{"formula": "Zr2VS4Te2", "sg": "Cm", "xc": "r2SCAN+D3(BJ)", "density of states within about 0.2 eV of the Fermi energy [states/eV per atom]": 0.400, "spin polarization around the Fermi energy [%]": 70.84, "largest on-site spin moment [μ_B]": 1.535}
{"formula": "thallium lead bromide (Tl2PbBr4)", "sg": "C2/m", "case": "-2.4% uniaxial strain along [100]", "xc": "mBEEF", "m_e* [mₑ]": 0.35}
{"formula": "Fe5B2Si", "sg": "I4/mcm", "xc": "DFT-r2SCAN", "net spin moment [Bohr magnetons per atom]": 1.34, "lab value": "saturation moment per atom 1.169 μB (tetragonal Cr5B3-type, powder, 10 K, M(H) magnetisation)"}
{"formula": "Ti3Nb3Ge4", "sg": "Amm2", "case": "-2% biaxial strain in the (001) plane", "xc": "DFT-r2SCAN", "longest Nb bond length in the first coordination shell [Å]": 2.730, "ε_⊥ (normal to the (001) plane) [%]": 1.448}
{"formula": "Al6Si5", "sg": "R-3c", "case": "+2% uniaxial strain along [0001], other dimensions held", "xc": "TPSS", "calculated minimum direct band gap [eV]": 0.895}
{"formula": "manganese mercury gallium carbide (Mn4HgGaC2)", "sg": "P-6m2", "xc": "BEEF-vdW", "density of states within about 0.2 eV of the Fermi energy [states/eV per atom]": 0.503, "spin polarization around the Fermi energy [%]": -14.26, "largest on-site spin moment [μ_B]": 2.382}
{"formula": "Hf-Cu-Zn compound HfCu4Zn", "sg": "F-43m", "xc": "vdW-DF3-opt1", "density of states within about 0.2 eV of the Fermi energy [states/eV per atom]": 0.198}
{"formula": "aluminum gold boride (AlAuB4)", "sg": "P6/mmm", "xc": "HSE12s", "calculated energy band gap [eV]": 0.00}
{"formula": "lanthanum erbium copper silicide (LaErCu2Si2)", "sg": "P-3m1", "xc": "DFT-PBEsol", "density of states within about 0.2 eV of the Fermi energy [states/eV per atom]": 1.466, "spin polarization around the Fermi energy [%]": -80.48, "largest on-site spin moment [μ_B]": 2.614}
{"formula": "hafnium tantalum tin telluride (HfTaSnTe6)", "sg": "P3m1", "case": "+3% uniaxial strain along [11-20], other dimensions held", "xc": "r2SCAN+D3(BJ)", "average nearest-neighbor distance [Å]": 2.869, "shortest Te–X distance (X in the first shell) [Å]": 2.832, "longest Te bond length in the first coordination shell [Å]": 2.928}
{"formula": "Ru-Ir compound RuIr3", "sg": "Pm-3m", "xc": "DFT-r2SCAN", "volume per atom [Å³ per atom]": 14.1}
{"formula": "titanium indium silicide (Ti2InSi)", "sg": "P4/mmm", "xc": "PET-OMAD-S (machine-learned potential)", "minimum optical phonon frequency ω_min at the Γ point (imaginary modes negative) [cm-1]": 107.9}
{"formula": "La-Li-Al compound LaLi3Al2", "sg": "P6/mmm", "case": "+1% uniaxial strain along [11-20]", "xc": "MACE-MPA-0 (machine-learned potential)", "ΔE vs. the undeformed cell [meV/atom]": -0.092, "applied uniaxial stress (σ > 0 for tension) [GPa]": -0.109}
{"formula": "EuNiSn3", "sg": "I4mm", "case": "+1.6% biaxial strain in the (001) plane, other dimensions held", "xc": "DFT-PBEsol", "average nearest-neighbor distance [Å]": 2.678, "shortest Sn–X distance (X in the first shell) [Å]": 2.454, "longest Sn bond length in the first coordination shell [Å]": 2.535}
{"formula": "MgCd3SeTe3", "sg": "P3m1", "xc": "PET-OMat-S (machine-learned potential)", "remark": "without LO-TO splitting", "highest phonon wavenumber at q = 0 (without LO–TO splitting) [cm-1]": 252}
{"formula": "ZnSnO3", "sg": "R32", "xc": "AM05", "calculated energy band gap [eV]": 1.20, "lab value": "ZnSnO3 (R-3): optical gap 3.7 eV (at an unstated temperature, by optical absorption)"}